DFT results

In the lab, OsMo3 (Pm-3n) shows a volume of 15.33 Å³/atom (diffraction). According to PET-OMAD-S (machine-learned potential), A15 OsMo3 has a V/N of 15.1 Å³/atom.

According to rev-vdW-DF2, SnHfS3Se (P3m1, No. 156) has a V/N of 23.2 Å³/atom.

According to r2SCAN, AlScSi (P-6m2, No. 187) has a V/N of 17.8 Å³/atom.

At the rigid-ion Morse (force field) level, Zr2SrBaO6 (P4/mmm, No. 123) (-3% biaxial strain in the (001) plane) shows a V/N of 13.9 Å³/atom.